Computed values

According to DFT (PBEsol), MnPd2Ge (Fm-3m) (on the lattice of MnCo2Ge) has a density of states within about 0.2 eV of the Fermi energy of 0.541 states/eV per atom, an average band velocity magnitude at E_F of 4.870 10⁵ m/s, a DOS spin polarization near E_F of -34.00 % and a max. atomic spin moment m_s of 3.245 μB.
At the HSE06@PBE level, monoclinic ordered PbGe0.5Si0.5O4 (C2/m) (remark: doubtful: the step to a band edge, which was taken from another method's bands, may not hold here) shows a calculated smallest direct gap of 0.320 eV.
According to LAK, tetragonal ordered Mg0.5Zn0.5Li3 (P4/mmm) (remark: doubtful: it includes the strain energy of another functional's geometry) has a formation energy of -0.04 eV per atom.
At the r2SCAN+D3(BJ) level, Bi2Te3-type In2Te3 (R-3m) (on the lattice of Sb2Te3) shows a calculated VBM–CBM gap of 0.00 eV. Experiment gives unstrained In2Te3 (α, F-43m) a band gap of 1.2 eV (0 K).
According to DFT (PBEsol), an isolated sheet of ordered CuGaSe0.5S0.5Te has a density of states within about 0.2 eV of the Fermi energy of 0.228 states/eV per atom.
According to DFT (r2SCAN), GaAlN2 (P3m1) (+2% biaxial strain in the (0001) plane) has an atomic volume of 11.2 Å³ per atom.
At the DFT (PBEsol) level, orthorhombic Ti2W (Cmmm) shows an atomic volume of 15.9 Å³ per atom.
At the MACE-MPA-0 (machine-learned potential) level, tetragonal BaSr2Nb3O9 (P4/mmm) shows a Voigt–Reuss–Hill shear modulus of 73.65 GPa, a Young's modulus (Voigt–Reuss–Hill average) of 192.5 GPa, a second-order elastic constant C11 of 319.5 GPa, a second-order elastic constant C12 of 90.37 GPa, a second-order elastic constant C13 of 89.16 GPa and a second-order elastic constant C33 of 317.4 GPa.
According to DFT (PBE), cubic strontium zirconium trioxide (SrZrO3) (Pm-3m) (same cell size and shape as SrTiO3) (remark: without LO-TO splitting) has a top zone-centre optical mode of 790 cm-1.
At the PET-OMAD-S (machine-learned potential) level, PbSnC2 (P-4m2) (remark: without LO-TO splitting) shows a top zone-centre optical mode of 584 cm-1.
According to r2SCAN+D3(BJ), an isolated sheet of dibismuth tritelluride (Bi2Te3) has a conduction-band effective mass of 0.11 m_0.
At the PET-OMat-S (machine-learned potential) level, monoclinic In2GaAl3N6 (Cm) ((001) in-plane biaxial strain of -2.25%) shows a strain energy of 12.54 meV per atom and an average in-plane stress (σ_xx + σ_yy)/2 (tensile > 0) of -7.309 GPa.
According to DFT (PBEsol), Fe3NiO4 (Pmmm) has an atomic volume of 9.5 Å³ per atom.
At the PET-OMat-S (machine-learned potential) level, monoclinic ordered Y3Sc0.5In0.5N4 (C2/m) (remark: without LO-TO splitting) shows a top zone-centre optical mode of 558 cm-1.
At the DFT (PBE) level, cubic trimanganese silicide (Mn3Si) (Pm-3m) shows a magnetic moment of 1.24 μB per atom.
At the PET-OMat-S (machine-learned potential) level, SnBi (I-4m2) shows an atomic volume of 31.7 Å³ per atom.
According to PET-OMat-S+D3(BJ) (machine-learned potential), rhombohedral Al2NP (R3m) (-0.75% [0001] uniaxial strain) has a minimum optical phonon frequency ω_min at the Γ point (imaginary modes negative) of 154.6 cm-1.
According to PET-OMat-S (machine-learned potential), monoclinic RuIrGeSi (P2_1) has an atomic volume of 14.5 Å³ per atom.
At the DFT (PBEsol) level, tetragonal tungstia (P4/nmm) shows a minimum optical phonon frequency ω_min at the Γ point (imaginary modes negative) of -153.0 cm-1.
At the PET-MAD-S 1.6 (machine-learned potential) level, monoclinic ordered Ge0.75Si0.25 (C2/m) ((001) biaxial strain, ε_∥ = -3%, ε_⊥ = 0) (remark: without LO-TO splitting) shows a top zone-centre optical mode of 505 cm-1.
According to DFT (PBE), orthorhombic GeSi2N4 (Imma) ((001) in-plane biaxial strain of +1.6%) (remark: without LO-TO splitting) has a top zone-centre optical mode of 857 cm-1.
At the WC level, monoclinic InAlO3 (C2/m) (remark: doubtful: it includes the strain energy of another functional's geometry) shows a formation energy of -2.30 eV per atom.
According to DFT (PBE), trigonal Hf2Nb (P-3m1) (at 2 GPa) has a lattice parameter a of 3.197 Å, a c of 14.19 Å, a crystal density of 11.90 g/cm3, a nearest-neighbor distance averaged over all atoms of 2.928 Å, a shortest center-to-vertex distance in the Hf coordination polyhedron of 2.967 Å and a longest Hf–X distance (X = first-shell neighbor) of 3.197 Å.
According to HSE06@PBE, a sheet of BiSbSe3 (+2% uniaxial strain along a shortest lattice vector, other dimensions held) has a calculated VBM–CBM gap of 1.00 eV.
At the PET-OMat-S (machine-learned potential) level, rhombohedral ordered MgSn0.5Ge0.5O3 (R3) (remark: without LO-TO splitting) shows a top zone-centre optical mode of 630 cm-1.
According to DFT-LDA, tetragonal ordered Zn0.5Hg0.5Se (P-4m2) has a calculated VBM–CBM gap of 0.00 eV.
According to DFT (PBEsol), rock salt vanadium(III) nitride (Fm-3m) has a crystal density of 6.369 g/cm3, a nearest-neighbor distance averaged over all atoms of 2.038 Å, a lattice parameter a of 4.076 Å and an average nearest-neighbor distance at the 6-coordinate V site of 2.038 Å. Experiment gives it a density of 6.13 g/cm³ (298 K) and a = 4.139 Å (powder).
According to DFT (r2SCAN), orthorhombic CoNiGe2 (Pmc2_1) ((100) biaxial strain, ε_∥ = +2%, ε_⊥ = 0) has a density of states within about 0.2 eV of the Fermi energy of 0.324 states/eV per atom, a strain energy of 11.33 meV per atom and an average in-plane stress (σ_xx + σ_yy)/2 (tensile > 0) of 6.537 GPa.
According to GFN1-xTB (tight binding), trigonal B3AlP3As (P3m1) has a minimum optical phonon frequency ω_min at the Γ point (imaginary modes negative) of 67.54 cm-1.
According to PBE+D3(BJ), 2H-tungsten(IV) selenide ((0001) in-plane biaxial strain of +2.4%) has an atomic volume of 20.6 Å³ per atom. Measurements on unstrained WSe2 (P63/mmc) find a volume of 20.26 Å³/atom (diffraction).
According to DFT (PBEsol), rhombohedral Na2NbBiO6 (R3) has a formation energy of -1.88 eV per atom.
According to hybrid DFT (HSE06), BaLa2ZrO6 (P21/c) has a calculated VBM–CBM gap of 3.76 eV.